Calculated properties

crystal	space group	case	experiment	method	remark	result
orthorhombic HLuO2	#31	-	-	r2SCAN+D4+SOC	-	Hill-averaged shear modulus GH 67.72 GPa; Young's modulus (Voigt–Reuss–Hill average) 171.3 GPa; isotropic Poisson ratio (VRH) 0.265; isotropic aggregate VP 5.138 km s⁻¹; polycrystalline transverse sound velocity 2.907 km s⁻¹
orthorhombic YScTa2Ga4As4	#21	+1% uniaxial strain along [100]	-	PBEsol	-	DOS near EF (about ±0.4 eV) 0.433 states/eV per atom; strain-induced change in total energy 1.071 meV atom⁻¹; uniaxial stress (tension positive) 1.897 GPa
γ-H2CdO2	-	-2% uniaxial strain along [100]	unstrained H2CdO2 (Cm): volume = 9.85 Å³/atom (diffraction)	PBEsol	-	volume 9.8 A^3/atom
orthorhombic BaSrCuO3	#44	-0.75% biaxial strain in the (001) plane	-	PBEsol	-	DOS near EF (about ±0.2 eV) 0.120 states/eV per atom; strain-induced change in total energy 1.112 meV atom⁻¹; mean in-plane stress (negative in compression) -1.362 GPa
orthorhombic Ti2Mo2CN3	#44	+2.25% shear strain between [001] and [100]	-	MACE-MPA-0 (machine-learned potential)	-	strain-induced change in total energy 2.141 meV atom⁻¹; τ 3.047 GPa
rhombohedral Ge4SnSiN8	#160	-	-	PW91	-	orientationally averaged effective hole mass (harmonic average) 0.725 m_e
monoclinic Ni4GeSi3	#6	+3% biaxial strain in the (001) plane	-	PBE	-	lattice parameter a 5.414 Å; lattice parameter b 3.466 Å; c-axis lattice parameter 5.533 Å; density 6.264 g/cc; mean nearest-neighbour distance 2.324 Å; minimum first-shell coordination distance d_min of Ni 2.300 Å
trigonal Sn3N4	#159	-	-	PBE+D3	doubtful: it includes the strain energy of another functional's geometry	formation energy per atom 0.27 eV per atom
rhombohedral Fe3GaBi	#166	-	-	PET-OMat-S (machine-learned potential)	-	elastic stiffness constant C44 43.36 GPa
trigonal GeSi3C3Sn	#156	at 4.5 GPa	-	rev-vdW-DF2	-	volume 13.6 A^3/atom
rhombohedral Li2TaNbO6	#148	-	-	PBEsol	-	orientationally averaged effective hole mass (harmonic average) 1.764 m_e
α-TiO	#12	-	-	GFN1-xTB (tight binding)	doubtful: it relaxed to a cell whose proportions differ from the given one's by over 8%	DOS near EF (about ±0.2 eV) 1.283 states/eV per atom
hexagonal NbP	#187	-	-	PET-OMAD-S (machine-learned potential)	-	volume 15.5 A^3/atom
cubic In4Sb3P	#215	-0.75% uniaxial strain along [110]	-	LDA	-	strain-induced change in total energy 0.298 meV atom⁻¹; uniaxial stress (tension positive) -0.441 GPa
Sc2GaAlO6	R3	-	-	SevenNet-l3i5 (machine-learned potential)	-	Hill-averaged shear modulus GH 85.18 GPa; Young's modulus (Voigt–Reuss–Hill average) 222.1 GPa; elastic stiffness constant C11 333.1 GPa; elastic stiffness constant C12 151.5 GPa; elastic stiffness constant C13 115.8 GPa; elastic stiffness constant C33 277.2 GPa
rock salt ScSb	#225	-	volume = 25.14 Å³/atom (diffraction)	PBE	-	volume 25.4 A^3/atom
SnSSe	-	sheet	-	PBEsol	doubtful	conduction band minimum below the vacuum level 5.39 eV
zinc-blende AlP	F-43m	+2.4% biaxial strain in the (110) plane, other dimensions held	-	PBE+D3(BJ)	-	strain-induced change in total energy 14.83 meV atom⁻¹; mean in-plane stress (negative in compression) 4.668 GPa
tetragonal MgCdZn2O4	#99	-	-	PBE0@PBE	-	calculated energy gap 2.48 eV
orthorhombic SnCSi2O8	#65	-	-	PBE	-	formation energy per atom -1.33 eV per atom
TiTa2NbC4	R3m	-1% biaxial strain in the (0001) plane	-	PET-MAD-S 1.6 (machine-learned potential)	-	volume 10.8 A^3/atom
w-BN	P63mc	+2.4% biaxial strain in the (0001) plane	BN (hexagonal (layered), P63/mmc): smallest direct gap = 6.42 eV (film, 300 K, photocurrent excitation spectroscopy)	GW (G0W0 from PBE)	-	calculated smallest valence-to-conduction band gap at the same k-point 9.743 eV
monoclinic Sn2Pt2S7Se	#8	+1.5% uniaxial strain along [100]	-	r2SCAN+D3(BJ)	-	maximum distance from Pt to its first-shell neighbors 2.494 Å; average Poisson strain -0.312 %
tetragonal Cd5Se2Te3	#119	at 3 GPa	-	PBE	-	lattice parameter a 4.481 Å; c-axis lattice parameter 31.29 Å; density 5.829 g/cc; mean nearest-neighbour distance 2.721 Å; minimum first-shell coordination distance d_min of Cd 2.652 Å; maximum distance from Cd to its first-shell neighbors 2.790 Å